Simulation summary

At the HSE06 level, Se_S (site 1 of 2) in orthorhombic cadmium sulphide (Pmmn, #59) (sublattice concentration 1/12) (remark: doubtful: it includes the strain energy of another functional's geometry) shows an energy of substitution of 0.01 eV.

According to revM11, Cd_Li in cubic lithium oxide (Fm-3m, #225) (2.5% Cd doping) (remark: doubtful) has a calculated maximum gap around the Fermi energy of 6.071 eV. As measured, undoped Li2O (Fm-3m) has an optical gap of 6.6 eV (optical absorption).